Computed values

crystal & space group & method & remark & result & measured \\
\hline
monoclinic S2TeZn3 & Cc & r2SCANh & - & atomic volume 22.3 Å³ per atom & - \\
eta-Fe3NNb3 & - & r2SCAN & - & K_0 217 GPa & - \\
pyrophanite (manganese metatitanate) & R-3 & Boltzmann equation in r2SCAN+U & without scattering by spins & κ_L,max/κ_L,min at room temperature from the r²SCAN+U phonon BTE 1.17; lowest directional κ_L at room temperature (r2SCAN+U, phonon BTE) 7.48 W/(m K); orientation-averaged phonon thermal conductivity at room temperature from r²SCAN+U Boltzmann transport calculations 8.34 W/(m K) & - \\
ErFe5Al7 & Imm2 & r2SCAN & 4f moments left out & maximum atomic magnetic moment μ_max 2.67 μ_B; saturation magnetic polarisation J_s 0.65 T; unsigned degree of spin polarisation at E_F 22 %; FM stabilisation energy against the most favourable competing order 15 meV per magnetic atom & ErFe5Al7 (alloy, I4/mmm): saturation moment per atom = 0.1 μB (2 K, magnetization) \\